First-principles data

formula  symmetry  system  method  remark  result  lab value
SnGe2SeTe2  P3m1  As substituting for Te (3-fold site), 1 in 8  PBEsol  doubtful: it includes the strain energy of another functional's geometry  substitution energy 0.47 eV  -
HfZr2TaS8  -  Sc substituting for Zr (site 1 of 2) in a sheet, 1 in 4  PBEsol  -  work function 5.38 eV  -
Au₂SnS₃  No. 9  neutral vacancy on the Au sublattice (site 2 of 2), 36-atom supercell  PBE  -  net spin moment of the cell 1 μB; largest spin moment on one atom 0.201 μB  -
Pb2MgSeTe2  P3m1  Ag substituting for Pb (next to 6 Te), 1 in 8  PBEsol  -  computed widest gap near the Fermi level 0.707 eV; computed gap between filled and empty levels 0.000 eV  -
rock-salt AgCl  Fm-3m  Mn substituting for Ag, 1 in 16  PBEsol  doubtful  substitution energy 0.32 eV  -
Y₆AlGaC₂  No. 225  neutral vacancy on the Y sublattice, 30-atom supercell, elemental reference states  PBEsol  -  formation energy 3.88 eV  -
AgPb  No. 221  (110)-oriented surface, 7.8 Å thick film  revPBE  doubtful: it includes the strain energy of another functional's geometry  surface energy 0.33 J/m²  -
Hf₂ZrTiN₄  No. 10  Nb incorporated on the Ti sublattice, 1 in every 4 substituted  SCAN  doubtful: it includes the strain energy of another functional's geometry  substitution energy 1.28 eV  -
Ge₂N₂O  No. 36  (110)-oriented surface, 9.8 Å thick film  PBE0@PBE  -  electron affinity 3.63 eV  -
Zn₂Cd₂S₃Se  No. 8  -  HSE06@PBE  -  computed band gap 2.10 eV  -
CdGeO₃  No. 167  -  LDA  -  volume 10.1 Å³ per atom  CdGeO3 (C2/c): volume = 13.41 Å³/atom (diffraction)
MgInAlO₄  No. 160  neutral Mg on the Al site, 28-atom supercell, elemental reference states  LDA  doubtful: it includes the strain energy of another functional's geometry  formation energy 3.47 eV  -
HfZr₂N₃  No. 10  neutral native N interstitial, 24-atom supercell  PBE  -  largest shift of a host atom 0.304 Å  -
MoSeTe  P63mc  sheet, 3 layers  LDA  doubtful  ionization energy 5.65 eV  -
Ga₆PAs₃Sb₂  No. 25  neutral vacancy on the Ga sublattice (site 3 of 6), 24-atom supercell  PBE  -  computed gap between filled and empty levels 0.000 eV  -
Ga₂Al₂PN₃  No. 42  (110)-oriented surface, 4.8 Å thick film  PBE  -  electron affinity 3.66 eV  -